Crystal; Space group; Functional; Modulus of rigidity (G) [GPa]; Young's modulus E [GPa]; measured
Al4W3Ge2; C2; r²SCAN; 108; 272; -
Ta2Ba3S7; I4/mmm; r2SCAN+rVV10; 41; 104; -
Ni4Mn; I4/m; GGA-PBEsol; 101; 260; Ni4Mn (alloy, Fm-3m): Young's modulus = 191 GPa (nanoindentation)
AlCo6Ge; P4/mmm; GGA-PBEsol; 67; 182; -